Q: What does PBE give for magnesium incorporated on the indium sublattice (Mg_{In}) in Ag3InO2 [R-3m, no. 166] (1 in every 4 substituted)?
A: The substitution energy is -1.67 eV.

Task: estimate the PBE result for Mg6Te5Se [P31m].
Answer: electron effective mass 0.18 mₑ

Q: What does PBE give for rock-salt ScSb?
A: The electronic DOS in a window of about ±0.2 eV centered on the Fermi energy is 0.182 states/eV per atom and the Fermi velocity averaged over the Fermi surface is 6.532 10⁵ m/s.

Task: estimate the PET-OMat-S (machine-learned potential) result for zinc-blende InP(1 1 0) surface [F-43m, no. 216] (4.2 Å thick layer).
Answer: specific surface energy 0.47 J/m^2
In the lab, the (110) surface of InP (F-43m) shows a surface energy of 0.86 J/m² (single crystal, (110) face, indentation bend fracture).

Task: estimate the PBE result for a (010)-oriented film of Al3Ag (t_film ≈ 12 Å, surface ∥ parent {110}_cubic).
Answer: unit cell dimension a 4.997 Å, b lattice parameter 5.027 Å, mean nearest-neighbor separation 2.796 Å and thickness excluding van der Waals radii 9.895 Å

Task: estimate the PBEsol result for germanium incorporated on the arsenic sublattice (Ge_{As}) (site 1 of 4) in Ga3PAs2 [Cm, no. 8] (1 in every 8 substituted).
Answer: substitution energy 1.09 eV

Q: What does PBE give for SnCs2I6(1 1 1) surface [Fm-3m, no. 225] (13.9 Å thick layer)?
A: The VBM depth below vacuum is 5.72 eV.
In the lab, SnCs2I6 (Fm-3m) shows an ionisation energy of 5.94 eV (powder, 300 K, UPS).

Q: What does PET-OMat-S (machine-learned potential) give for YAl3N4 [Cmmm]?
A: The enthalpy of formation is -1.17 eV/atom.

Q: What does LDA give for WMoN2 [P3m1] (remark: without LO-TO splitting)?
A: The highest Γ-point phonon frequency is 742 cm-1.

Task: estimate the LDA result for tin incorporated on the arsenic sublattice (Sn_{As}) in GaInAsSb [R3m, no. 160] (1 in every 7, with +1.5% equibiaxial strain parallel to (0001) in the ordered crystal's frame).
Answer: unit cell dimension a 4.332 Å, unit-cell edge length c 21.17 Å, mean distance between the dopant and its 4 nearest neighbours 2.687 Å and ΔV/V (per-atom volumes) 0.967 %

Q: What does PBE0@PBE give for a (100)-oriented film of Al3Ga2As5 (approx. thickness: 8 Å, orientation: {110} (parent cubic basis), substitution: P for outermost As)?
A: The calculated lowest direct bandgap is 2.577 eV.

Task: estimate the SCC-DFTB (tight binding) result for the (0001) surface of hcp Ag [P63/mmc] (4.8 Å film).
Answer: specific surface energy 1.04 J/m^2
In experiments on Ag (Fm-3m), the mean surface energy is 1.14 J/m² (crystal-vapor).